Calculated properties

| crystal | symmetry | theory | result | experiment |
|---|---|---|---|---|
| Ca2Au2Bi | Cmmm, #65 | DFT (PBE) | formation energy from the elements -0.79 eV/atom | - |
| Y8C3I9 | C2/m, #12 | r2SCAN+rVV10 | maximum plasma frequency 2.16 eV; plasma frequency ratio (largest/intermediate) 2.7 | - |
| BN | P-6m2, #187 | DFT (r2SCAN) | formation energy from the elements -1.38 eV/atom | BN (c-BN (cubic)): formation enthalpy -266.8 kJ/mol (298 K, fluorine bomb calorimetry) |
| AgScS2 | Pnma, #62 | r2SCAN with independent particles and HSE06's gap, at 589 nm | birefringence Δn at 589 nm for a photon energy below the direct gap 0.114; real part of the refractive index at 589 nm (provided the direct gap exceeds the photon energy) 2.94 | - |
| CsGaS2-mC16 | - | hybrid DFT (HSE06) | computed band gap 4.42 eV | - |
| NaDyPb2 | P4/mmm, #123 | DFT (r2SCAN) | density 9.22 g/cm^3; electronic DOS g(EF) 0.356 per eV per atom | - |
| tetragonal BiCoO3 | P4mm, #99 | DFT (r2SCAN) | formation energy from the elements -1.26 eV/atom | - |
| SrRu2P2 | I4/mmm, #139 | PBEsol, fully quasi-harmonic | PBEsol orientation-averaged coefficient of linear thermal expansion α at room temperature in the full quasiharmonic approximation 10.2 ppm/K | - |
| Y2CI2 | R-3m, #166 | r2SCAN+rVV10 | cell volume per atom 26.9 Å³/atom | - |
| Nb4W | Fmmm | isotropic Eliashberg theory in PBEsol | isotropic Eliashberg Tc 7.3 K | - |
| LaAlH6 | R-3, #148 | DFT (r2SCAN) | computed band gap 2.99 eV | - |
| LuAl | Cmcm, #63 | r2SCAN+rVV10 | cell volume per atom 22.1 Å³/atom | - |
| MnP-type VAs | - | DFT (PBEsol) | cell volume per atom 14.7 Å³/atom | - |
| frankdicksonite (BaF2) | - | r2SCAN, of the electrons alone, at long wavelengths | refractive index n 1.507; n_max − n_min 0.000 | refractive index 1.48 (average index) |
| valentinite (Sb2O3) | - | DFT (r2SCAN) | cell volume per atom 17.1 Å³/atom | volume 16.50 Å³/atom (diffraction) |
| CaZnI | P-3m1 | r2SCAN+rVV10 | magnetic moment 0.00 μB/atom | - |